Computed values

* SbGaO$_2$Se in P4mm, No. 99, -0.75% isotropic strain within the (001) plane: MACE-MPA-0 (machine-learned potential) strain energy 1.135 meV atom⁻¹, direction-averaged in-plane stress σ$_{ip}$ (positive for tension) -1.425 GPa
* VMo2TaSe8 in P3m1, on the lattice of VMo2TaS8: r2SCAN+rVV10 mean NN distance 2.497 Å, mean Se-site bond distance (CN = 3) 2.497 Å
* AgBC$_4$N$_4$ (silver tetracyanoborate) in P-43m, No. 215, [001] axis strained uniaxially by -0.8%: DFT-HSE06 theoretical density 1.913 g/cm³, mean NN distance 1.306 Å, minimum first-shell distance around C 1.151 Å, maximum distance from C to its first-shell neighbors 1.151 Å, average transverse strain 0.374 %; vs measured: unstrained AgBC4N4 (cubic, P-43m): density 1.964 g/cm³ (X-ray density)
* Mn$_2$CoAl in F-43m, No. 216: SCAN maximum spin magnetic moment on a single atom 3.599 μB
* TiNbGe$_2$Si$_2$ in C2, No. 5, [010] axis strained uniaxially by -0.8%: DFT-r2SCAN calculated bandgap 0.00 eV
* Cu$_4$ZnCdAl$_2$Te$_8$ in Amm2, No. 38, -0.5% isotropic strain within the (001) plane: DFT-PBEsol mean atomic volume 27.1 Å³ per atom
* RhCoAl$_2$ in P4/mmm, No. 123, P4/mmm ordering, 67% unlike pairs: DFT-r2SCAN (remark: doubtful: it includes the strain energy of another functional's geometry) total-energy difference E − E(ordered Fm-3m) -15.34 meV atom⁻¹
* NaSbSe$_2$ in C2/c, No. 15: TASK (remark: doubtful: the result may owe much to the strain of another method's geometry) calculated bandgap 0.49 eV; vs measured: NaSbSe2 (Fm-3m): band gap 1.3 eV (298 K, approximate)
* L11 PtCu in R-3m, +1.6% biaxial strain in the (10-10) plane, other dimensions held: r2SCAN+rVV10 density of states within about 0.2 eV of the Fermi energy 0.403 states/eV per atom, Fermi velocity averaged over the Fermi surface 7.822 10⁵ m/s
* CsTmS$_2$ in R-3m, No. 166, -1% isotropic strain within the (0001) plane: DFT-PBEsol a 3.984 Å, unit cell dimension c 23.75 Å, theoretical density 5.585 g/cm³, mean NN distance 2.886 Å, minimum first-shell distance around Cs 3.417 Å, maximum distance from Cs to its first-shell neighbors 3.417 Å; vs measured: unstrained CsTmS2 (R-3m): a = 4.022, c = 23.941 Å
* Cr$_3$Fe$_5$ in Cmmm, No. 65, -1% isotropic strain within the (001) plane: DFT-PBEsol (remark: doubtful) density of states within about 0.2 eV of the Fermi energy 1.093 states/eV per atom, near-E$_F$ spin polarization -19.80 %, maximum spin magnetic moment on a single atom 0.881 μB, strain energy 2.208 meV atom⁻¹, direction-averaged in-plane stress σ$_{ip}$ (positive for tension) -3.272 GPa
* Hf$_4$NbN$_4$ in I4/m, No. 87, under 5 GPa pressure: DFT-r2SCAN mean atomic volume 12.2 Å³ per atom